DFT results

Crystal & Symmetry & Case & Functional & Remark & Total magnetic moment per atom [μB per atom] & lab value \\
\hline
MnCoFe6Pt2Ni6 & Cm & - & HISS & - & 1.92 & - \\
Hf3TiMn3Ir & Pmmm & - & HISS & doubtful: the cells may be in different spin or electronic states, so their differences needn't come from the stated change & 0.12 & - \\
PuTa2Rh9 & P-3m1, No. 164 & - & DFT-HSE06 & - & 0.36 & - \\
Nb2RuCo3 & P63/mmc, No. 194 & (10-10)-oriented surface, d_slab = 8.2 Å & DFT-r2SCAN & - & 0.76 & - \\
BaMnP2Se8 & P-3 & (11-20) surface, 9.1 Å film & r2SCAN+rVV10 & - & 0.25 & - \\
CuC4N6 & P42/mnm, No. 136 & - & LDA+U & - & 0.09 & - \\
Zr4FeCu3 & P4/mmm, No. 123 & - & HSE03 & - & 0.26 & - \\
La2FeAlC & P4/mmm & - & DFT-HSE06 & - & 0.50 & - \\
MnFeAl2 & Cmcm, No. 63 & - & DFT-HSE06 & - & 1.43 & MnFeAl2 (alloy, Pm-3m): saturation moment per atom 0.44 μB (2 K, SQUID) \\
ThCr2Si2-type GdIr2Si2 & - & (100)-oriented surface, d_slab = 4.0 Å & DFT-PBEsol & not the ground state & 1.45 & - \\
RhNi4Cu4 & I4/mmm, No. 139 & (001)-oriented surface, d_slab = 5.3 Å & WC & - & 0.39 & - \\
Pt5Ni & Pm, No. 6 & - & DFT-HSE06 & doubtful & 0.38 & - \\
RbNiBr3 & P63/mmc & (10-10) surface, 18.8 Å film & r2SCAN+rVV10 & not the ground state & 0.40 & - \\
FeRh5Ga4 & P4/mmm & - & BEEF-vdW & - & 0.40 & - \\
FeRh2In & Fm-3m, No. 225 & (110)-oriented surface, d_slab = 6.5 Å & vdW-DF-cx & - & 1.08 & - \\
Cs2NaCrF6 & Fm-3m & (110) surface, 9.2 Å film & DFT-HSE06 & - & 0.30 & - \\